Simulation summary

* PbCdSSe (11-20) [R3m], 6.2 Å film: DFT (PBE) electron affinity 3.16 eV
* Nb2Ti2C3N [I4/mmm]: DFT (r2SCAN) density of states within about 0.4 eV of the Fermi level 0.305 states/eV per atom, energy of mixing from NbTiN2 and NbTiC2 in the P4/mmm structure -37.69 meV/atom
* monoclinic Ga2O3 (100), 17.9 Å film: DFT (PBEsol) electron affinity 4.81 eV [measured: electron affinity 4 eV (single crystal, (100) face, photoemission spectroscopy)]
* YAlO3 (11-20) [R-3c], 7.9 Å film: DFT (r2SCAN) mean distance to the nearest neighbour 1.927 Å, distance between the film's outermost nuclei 7.144 Å, shortest distance between two atoms 1.815 Å
* TiNbCN (11-20) [R3m], 4.6 Å film: DFT (PBE) work function 3.77 eV
* CaN2 [I4/mmm], neutral H interstitial, 24-atom cell: DFT (PBE) density of states within about 0.4 eV of the Fermi level 0.459 states/eV per atom
* Mg3CdO4 [P-43m]: RPBE volume 14.0 Å³ per atom
* polar orthorhombic ZrO2: hybrid DFT (HSE06) calculated band gap 5.57 eV [measured: ZrO2 (phase not stated): band gap 5.8 eV]
* GeSb2Te4 [R3m]: DFT-LDA volume 29.8 Å³ per atom
* FeGa3 (001) [P42/mnm], 6.6 Å film: DFT (r2SCAN) (remark: doubtful: it includes the strain energy of another functional's geometry) surface energy 1.93 J/m²
* Cd2SO [P-4m2]: DFT (PBEsol) (remark: doubtful: the cell and its end members may not have kept one structure) energy of mixing from CdO and CdS in the F-43m structure 54.00 meV/atom
* NbV2Si6 (001) [C222], 19.4 Å film: DFT (PBE) surface energy 2.18 J/m²
* α-cristobalite SiO2 (001), 8.9 Å film: DFT-LDA (remark: doubtful: it includes the strain energy of another functional's geometry) surface energy 2.17 J/m² [measured: SiO2 (phase not stated): mean surface energy 0.307 J/m² (silica)]
* ordered Mo0.75W0.25Si2 [Immm]: DFT (PBEsol) lowest optical phonon at the zone centre (negative if imaginary) 177.9 cm⁻¹
* Si2CO2, Al substitutional on Si (AlSi) in a sheet, 1 in 8: PBE+D3(BJ) (remark: doubtful) work function 7.33 eV
* Pb2SnSe2Te [C2/m], Ga substitutional on Sn (GaSn), 1 in 5: DFT (r2SCAN) calculated widest gap near the Fermi level 0.324 eV, calculated gap between filled and empty levels 0.000 eV
* ordered In0.5Al0.5N (11-20) [P3m1], 6.6 Å film: PBE0@PBE ionization potential 6.58 eV
* ordered K0.25Na0.75Au2 [P3m1]: PET-MAD-S 1.6 (machine-learned potential) shear modulus (Hill average) 25.22 GPa, Young's modulus (Hill average) 67.61 GPa, highest zone-centre vibration of the computed cell 182.3 cm⁻¹, energy of mixing from KAu2 and NaAu2 in the P63/mmc structure 8.268 meV/atom, Poisson's ratio (Hill average) 0.340, longitudinal speed of sound in a polycrystal 3.066 km/s
* GdYGe2 (010) [Amm2], 4.3 Å film: DFT (r2SCAN) calculated band gap 0.00 eV
* ordered Mg1.5Zn0.5In (010) [P-62m], 5.0 Å film: DFT (PBE) work function 3.94 eV
* Pb4Se3S [Pm-3m]: DFT (PBE) bulk modulus 48 GPa
* ZrTiNbN3 [I4mm], neutral Nb antisite on the Ti site (NbTi), under -1% of biaxial strain in the (001) plane, 30-atom cell: DFT (PBE) density of states within about 0.4 eV of the Fermi level 0.389 states/eV per atom
* Hf2ZrC3 [P-3m1]: DFT (PBEsol) density of states within about 0.4 eV of the Fermi level 0.147 states/eV per atom
* Nb2CS2 [R-3m], sheet, 1 layer: r²SCAN+D3(BJ) cleavage energy 0.50 J/m²